DFT results

DFT-LDA gives ordered SbAsSe1.5Te1.5 (space group Pm, No. 6) (uniaxial strain ∥ [100]: +1.2%) (remark: doubtful: the gap is so narrow that the bands may be crossed or inverted) a calculated band gap of 0.12 eV.
r2SCAN meta-GGA gives Sn3Ge4Si3 (space group Cm) (-2% biaxial strain in the (001) plane) a density of states within about 0.2 eV of the Fermi level of 0.058 states/eV per atom, an energy relative to the unstrained cell of 8.991 meV/atom and a mean in-plane stress, positive in tension of -2.801 GPa.
DFT (PBE) predicts that C8Si7Zr (space group P3m1, No. 156) has a calculated smallest direct gap of 1.056 eV.
DFT (PBEsol) gives BaO6PbTi2 (space group Pmm2, No. 25) (strained +4.5% in shear between [001] and [010]) (remark: doubtful) a hole mass (harmonic mean over directions) of 0.896 m_e.
vdW-DF-C09 gives MnS3Sb (space group R-3, No. 148) (-2.4% biaxial strain in (0001), no Poisson relaxation) a net magnetic moment of 0.00 μB per atom.
optB88-vdW predicts that MgCd2S2Se (space group P3m1) (on the lattice of MgZn2S2Se) has a calculated band gap of 1.60 eV.
DFT (PBEsol) predicts that C3GeO8 (space group C2, No. 5) ((001) in-plane biaxial strain of +4.5%) has a mean electron effective mass of 0.89 electron masses.
PET-OMat-S (machine-learned potential) predicts that FeLi3N2 (space group Ibam, No. 72) (uniaxial strain ∥ [010]: +1.2%) has an energy relative to the unstrained cell of 0.849 meV/atom and a uniaxial stress, positive in tension of 2.496 GPa.
PBE+D3(BJ) gives AuF4Sc (space group Cmmm, No. 65) a volume of 16.7 Å³ per atom.
DFT (PBE) gives Al4CoNi2Pt (space group I4/mmm, No. 139) ((001) in-plane biaxial strain of -1%) a net magnetic moment of 0.12 μB per atom.
r2SCAN meta-GGA predicts that Ta3PtSi4 (space group Pm) (+2% biaxial strain in the (001) plane) has a volume of 15.4 Å³ per atom.
WC predicts that ordered Ga0.125Al0.875 (space group P4/mmm, No. 123) (remark: doubtful) has a density of states within about 0.2 eV of the Fermi level of 0.371 states/eV per atom.
DFT (PBEsol) gives InNb6Si (space group Pm-3, No. 200) a volume of 17.2 Å³ per atom.
DFT (PBE) predicts that AlO3Sc (space group C2/c, No. 15) has a volume of 9.7 Å³ per atom. Measurements on AlO3Sc (Pnma) find a volume of 9.30 Å³/atom (293 K, diffraction).
DFT (PBE) predicts that stannite CdCu2Se4Sn (space group I-42m, No. 121) ((001) in-plane biaxial strain of +1%) has a lattice constant a of 5.968 Å, a lattice constant c of 11.44 Å, a density of 5.492 g/cm³, a mean distance to the nearest neighbour of 2.501 Å, a shortest distance from Cu to its first shell of neighbours of 2.447 Å and a longest distance from Cu to its first shell of neighbours of 2.447 Å. In the lab, unstrained CdCu2Se4Sn (tetragonal, I-42m) shows a = 5.826 Å and a density of 5.76 g/cm³ (experimental).
DFT (PBE) predicts that Pb2SSe (space group Pmm2) has a calculated band gap of 0.48 eV. As measured, PbS0.5Se0.5 (alloy, Fm-3m) has a band gap of 0.33 eV (300 K).
DFT (PBEsol) gives C5Hf2Ti2W (space group R3m, No. 160) (uniaxial strain ∥ [1-100]: +0.75%) a calculated band gap of 0.00 eV.
DFT-LDA predicts that Al3Ga2In2P7 (space group I-4m2, No. 119) (uniaxial strain ∥ [001]: -3%) has a calculated band gap of 1.26 eV.
LDA+SOC gives BaIrO3 (space group Pm-3m) a density of states within about 0.2 eV of the Fermi level of 0.644 states/eV per atom.
PET-OMat-S (machine-learned potential) gives ordered Mg0.5Cd0.5 (space group Pm-3m, No. 221) (remark: without LO-TO splitting) a highest zone-center phonon frequency of 173 cm⁻¹.
PBE0 predicts that Br3Cs2F3Pt (space group Fmm2, No. 42) (in the Cs2PtCl3F3 lattice) has a calculated smallest direct gap of 3.442 eV.
PBE+U predicts that Fe2Mn2O9Sc2 (space group P2_1/c, No. 14) has a net magnetic moment of 0.00 μB per atom.
DFT (PBEsol) predicts that ordered In0.5Ga0.5As0.5Sb0.5 (space group R3m, No. 160) (uniaxial strain ∥ [11-20]: +0.75%) has an energy relative to the unstrained cell of 0.342 meV/atom and a uniaxial stress, positive in tension of 0.539 GPa.
DFT (PBE) predicts that zinc-blende AlP (space group F-43m, No. 216) has a density of 2.299 g/cm³, a mean distance to the nearest neighbour of 2.387 Å, a lattice constant a of 5.512 Å and a mean distance from the Al site to its 4 nearest neighbours of 2.387 Å. As measured, it has a density of 2.4 g/cm³ (cubic, 300 K) and a = 5.467 Å.
DFT (PBEsol) predicts that LaSc3B4O12 (space group R32) (on the lattice of LaFe3B4O12) (remark: doubtful) has a mean electron effective mass of 3.11 electron masses.
DFT (PBE) predicts that RbOH (space group P21/m) (+0.8% biaxial strain in the (001) plane) has a calculated band gap of 3.01 eV.
PBE+D3(BJ) predicts that AlO4Sb (space group P3_221, No. 154) has a volume of 14.8 Å³ per atom.
DFT-LDA gives F4Se (space group P2_12_12_1, No. 19) a calculated band gap of 4.01 eV.
SCAN predicts that GaTe8V4 (space group F-43m, No. 216) (remark: doubtful: it includes the strain energy of another functional's geometry) has a formation energy of -0.47 eV per atom.
PET-MAD-S 1.6+D3(BJ) (machine-learned potential) gives Ga2SeS (space group P-6m2) (-2.4% uniaxial strain along [11-20], other dimensions held) an energy relative to the unstrained cell of 4.862 meV/atom and a uniaxial stress, positive in tension of -2.909 GPa.
DFT (PBE) gives CuO6Pb2Tl2 (space group I4/mmm, No. 139) (at 5 GPa) a lattice constant a of 3.773 Å, a lattice constant c of 22.76 Å, a density of 10.07 g/cm³, a mean distance to the nearest neighbour of 2.099 Å, a shortest distance from O to its first shell of neighbours of 1.886 Å and a longest distance from O to its first shell of neighbours of 2.075 Å.
DFT (PBE) gives In2IrMn (space group Fm-3m, No. 225) (at 3 GPa) a calculated band gap of 0.00 eV.